At the HSE06@PBE level, ordered MoS₁.₂₅Se₀.₇₅ [P3m1] (biaxial ε∥ = +2.4%, (0001) plane) (remark: doubtful: the k-points may have missed a band edge, or a crossing of bands) shows a calculated energy gap of 0.7 eV.

At the GW (G₀W₀@LDA) level, 2H-tungsten diselenide [P6₃/mmc] (remark: doubtful) shows a calculated energy gap of 1.2 eV. When it is measured, the band gap is 1.2 eV (indirect).

At the HSE06+D3(BJ) level, Cd₂Zn₂S₃Se [P3m1] shows a calculated energy gap of 1.9 eV.

According to LDA, GaAlAs2 [P3m1] has a calculated energy gap of 0.8 eV.

According to GGA-PBEsol, Ta4NbN5 [Amm2] has a calculated energy gap of 0.0 eV.

At the WC level, Ba₂Li₂CS [P6̄m2] shows a calculated energy gap of 0.4 eV.

According to GGA-PBEsol, Na₄Mn₄PAs₃ [Pmm2] (magnetic ordering: ferromagnetic) has a calculated energy gap of 0.0 eV.

At the GGA-PBE level, Ru4SiGe3 [R3] (remark: doubtful: the gap is so narrow that the bands may be crossed or inverted) shows a calculated energy gap of 0.1 eV.

At the RPBE level, ordered Ga₀.₅Al₁.₅S₃ [R3] (+1.6% biaxial (0001) strain at constant perpendicular cell length) shows a calculated energy gap of 1.8 eV.

At the LDA level, Cd₃STe₂ [I4̄m2] shows a calculated energy gap of 0.2 eV.

According to GGA-PBEsol, Gd₂YO₂ [I4/mmm] has a calculated energy gap of 0.0 eV.

At the GGA-PBEsol level, TaPO₅ [C2/c] (biaxial ε∥ = -1.2%, (100) plane) (remark: doubtful: the k-points may have missed a band edge, or a crossing of bands) shows a calculated energy gap of 3.7 eV.

At the GW (G₀W₀@LDA) level, LiCuO₂ [C2/m] (at 5 GPa) shows a calculated energy gap of 1.5 eV.

According to B3LYP, CuHFCl [R3m] has a calculated energy gap of 3.2 eV.

At the GGA-PBE level, disilicon dinitride oxide [Cmc2₁] (+2.4% [010] uniaxial strain, lateral dimensions fixed) shows a calculated energy gap of 4.8 eV.

At the HSE06@PBE level, Ba2BiTaO6 [Amm2] (on the lattice of Pb2BiTaO6) shows a calculated energy gap of 1.9 eV. Measurements on Ba2BiTaO6 (R-3) find a band gap of 3.2 eV (film, 40 nm, optical absorption).